First-principles data

SrCaSn₂S₄ in No. 99 / r2SCAN meta-GGA / density 4.06 g/cm³ / cohesive energy 4.18 eV/atom
CsBiAsF₇ in No. 1 / PBE0 / net moment 0.00 μB/atom
B2 TiOs in Pm-3m / phonons alone in r2SCAN, at 300 K / mean free path of electrons at 300 K 61.3 nm
K₄OBr₂ in No. 12 / vdW-DF-cx / energy of formation -1.50 eV/atom
V₂Te₄O₁₃ in No. 14 / r2SCAN+D4 / static permittivity 21.6
VAl₃B₄ in No. 166 / DFT (PBEsol) / rise of pressure for each kelvin at fixed volume and 300 K by PBEsol 5.28 MPa/K
LuOI (lutetium oxyiodide) in No. 129 / optB86b-vdW / density 7.76 g/cm³ / energy above competing phases -87 meV/atom
CsPS₂F₂ in No. 38 / r2SCAN+rVV10 / energy of formation -1.83 eV/atom
Li2MgS2 in P-3m1 / time-dependent LDA / main peak of electron energy loss by TDDFT 17.4 eV
InTe (indium monotelluride) in No. 156 / r2SCAN+rVV10 / density 5.80 g/cm³ / cohesive energy 2.89 eV/atom / states at Fermi level 0.05 per eV per atom; vs experimental value: InTe (I4/mcm): density 6.29 g/cm³ (298 K)
ThIrC in No. 131 / DFT (PBE) / density 13.16 g/cm³ / energy above competing phases 128 meV/atom / cohesive energy 7.70 eV/atom / states at Fermi level 0.38 per eV per atom
K2Ta2WO9 in P31m / HSE06 hybrid DFT / computed band gap 3.37 eV
Ca2AlAsO6 in P21/c / r2SCAN meta-GGA / energy of formation -2.71 eV/atom
K₂BiScTe₄ in No. 10 / r2SCAN meta-GGA / net moment 0.00 μB/atom
LiTaN₂ in No. 141 / HSE06 hybrid DFT / computed least direct gap 1.01 eV
YPdP in No. 194 / r2SCAN meta-GGA / volume 18.8 Å³/atom
IrAsSe in No. 29 / r2SCAN+rVV10 / density 10.89 g/cm³ / energy above competing phases -143 meV/atom / cohesive energy 5.08 eV/atom; vs experimental value: IrAsSe (pyrite-type derivative): density 10.97 g/cm³ (298 K, X-ray density)
Tl₂InGaTe₄ in No. 121 / r2SCAN+rVV10 / net moment 0.00 μB/atom
Cs₂TlBiF₆ in No. 225 / HSE06 hybrid DFT / computed least direct gap 4.10 eV / density 5.43 g/cm³ / energy above competing phases 16 meV/atom
BaSrHfGeO6 in F-43m / HSE06 hybrid DFT / net moment 0.00 μB/atom
LiCuF₄ in No. 65 / derived from harmonic phonons (r2SCAN, with PBEsol's Born charges) / harmonic heat capacity per volume at 298 K by r2SCAN 3.26 MJ/(m³·K)
Te₂Se in No. 160 / HSE06+D3 / net moment 0.00 μB/atom
Rb₂MgH₄ in No. 62 / DD-r2SCANH with spin-orbit coupling / computed band gap 6.77 eV
La4H9 in P4/mmm / r2SCAN+rVV10 / spin polarisation of the current, negative for the minority spin 0.0 % / root-mean-square Fermi velocity 4.40 10⁵ m/s / lowest plasma frequency of any direction 1.19 eV / resistivity times mean free path 28.5 10⁻¹⁶ Ω m² / resistivity times mean free path, along the best axis 20.3 10⁻¹⁶ Ω m² / resistivity times mean free path, along the worst axis 146.8 10⁻¹⁶ Ω m²
SrRhAs in No. 198 / r2SCAN+rVV10 / net moment 0.00 μB/atom
LiAuSn in No. 216 / r2SCAN, from the optical spectrum / plasma energy of the free electrons 7.23 eV
BaAl₂Si₂ in No. 62 / PBEsol, at 300 K with vibrations / volume at 300 K with vibrations by PBEsol 23.02 Å³ per atom; vs experimental value: volume 23.12 Å³/atom (10 K, diffraction)
Ba2NiH6 in C2/m / r2SCAN+rVV10 / density 4.33 g/cm³ / energy above competing phases 46 meV/atom / cohesive energy 3.08 eV/atom
LuRu in Pm-3m / DFT (PBEsol) / phonon-limited resistivity at 300 K 8.7 μΩ cm
ordered Ba₀.₇₅Sr₀.₂₅O in No. 47 / r2SCAN meta-GGA / density 5.77 g/cm³ / cohesive energy 5.20 eV/atom
Li₂IrSn in No. 216 / PBEsol with the coupling to phonons / Sommerfeld coefficient γ 4.82 mJ/(mol K²)
SrInGaP₂ in No. 186 / r2SCAN meta-GGA / energy of formation -0.77 eV/atom